First-principles data

According to PET-OMat-S (machine-learned potential), VNb2HfC4 [No. 160] has a cell volume per atom of 11 Å3/atom.
At the DFT (PBE) level, LaLuTa2S8 [Cm] shows a cell volume per atom of 24 Å3/atom.
According to PBE+D3(BJ), TaZrHf2Se8 [No. 10] has a cell volume per atom of 23 Å3/atom.
According to MEAM (force field), Co2Fe [No. 12] (biaxial ε_∥ = +3%, (001) plane) has a cell volume per atom of 11 Å3/atom.
At the DFT (PBE) level, Ta3HfO8 [No. 148] (at 3 GPa) shows a cell volume per atom of 11 Å3/atom.
At the DFT (PBE) level, C15 Pt2Ca [No. 227] shows a cell volume per atom of 19 Å3/atom.
When Ni (Fm-3m) is measured, the volume is 10.94 Å³/atom (diffraction). According to DFT (PBEsol), hcp nickel [No. 194] has a cell volume per atom of 10 Å3/atom.
At the rev-vdW-DF2 level, GaInSeTe [No. 8] shows a cell volume per atom of 28 Å3/atom.
According to PET-MAD-S 1.6 (machine-learned potential), AlBN2 [No. 156] (biaxial ε_∥ = +1.5%, (0001) plane) has a cell volume per atom of 8 Å3/atom.
According to PBE+U, GaPtGd [No. 62] has a cell volume per atom of 20 Å3/atom.
At the DFT (PBE) level, Co4CrTi [No. 216] (biaxial ε_∥ = -1.5%, (001) plane) shows a cell volume per atom of 12 Å3/atom.
When MgGeO3 (R-3) at ambient pressure is measured, the volume is 9.67 Å³/atom (diffraction). According to DFT (PBE), ilmenite-type magnesium metagermanate [No. 148] (at 2.5 GPa) (remark: doubtful: the cell isn't fully relaxed) has a cell volume per atom of 10 Å3/atom.
According to DFT (r2SCAN), Ga3ScO6 [No. 8] (biaxial ε_∥ = +3%, (001) plane) has a cell volume per atom of 11 Å3/atom.
According to DFT (PBE), Fe13Tb4B4 [No. 65] has a cell volume per atom of 14 Å3/atom.
According to DFT (PBEsol), LiNa5Te6 [No. 189] has a cell volume per atom of 30 Å3/atom.
At the DFT (PBEsol) level, AlTiBi2O6 [No. 123] shows a cell volume per atom of 12 Å3/atom.
In experiments on Ti (P63/mmc) at ambient pressure, the volume is 17.64 Å³/atom (diffraction). At the MACE-MPA-0 (machine-learned potential) level, alpha-titanium [No. 194] (at 12 GPa) shows a cell volume per atom of 16 Å3/atom.
According to DFT (PBE), In2Cu3Li [No. 164] has a cell volume per atom of 19 Å3/atom.
According to LAK, In2PAs [No. 160] has a cell volume per atom of 28 Å3/atom.
According to GFN1-xTB (tight binding), Ge2SiC [No. 25] has a cell volume per atom of 18 Å3/atom.
At the PET-OMat-S (machine-learned potential) level, Zr5C3Si2 [No. 166] shows a cell volume per atom of 16 Å3/atom.
According to DFT (PBEsol), Hg2SSe [No. 156] (biaxial ε_∥ = +2%, (0001) plane) has a cell volume per atom of 28 Å3/atom.
In the lab, LaTe (Fm-3m) shows a volume of 32.91 Å³/atom (diffraction). At the DFT (PBEsol) level, rock-salt LaTe [Fm-3m] shows a cell volume per atom of 33 Å3/atom.
According to DFT (PBE), PbSnCe2O6 [No. 146] has a cell volume per atom of 17 Å3/atom.
At the DFT (PBE) level, Si2CGe [P3m1] shows a cell volume per atom of 16 Å3/atom.
According to SevenNet-0 (machine-learned potential), Si5C3 [No. 160] (at 2 GPa) has a cell volume per atom of 12 Å3/atom.
At the DFT (PBE) level, Al6Cu2Mo2Ta [No. 8] shows a cell volume per atom of 15 Å3/atom.
At the DFT (r2SCAN) level, TiZrHfSiO8 [No. 3] shows a cell volume per atom of 12 Å3/atom.
According to DFT (PBEsol), TaNb3 [Fm-3m] has a cell volume per atom of 18 Å3/atom.
According to PET-MAD-S 1.6 (machine-learned potential), WNb3O8 [No. 65] (at 12 GPa) has a cell volume per atom of 11 Å3/atom.
According to PET-OMAD-S (machine-learned potential), PbSnCa4O8 [No. 10] (biaxial ε_∥ = -1%, (100) plane) has a cell volume per atom of 13 Å3/atom.
According to rev-vdW-DF2, GeSc3SbSe7 [P3m1] has a cell volume per atom of 25 Å3/atom.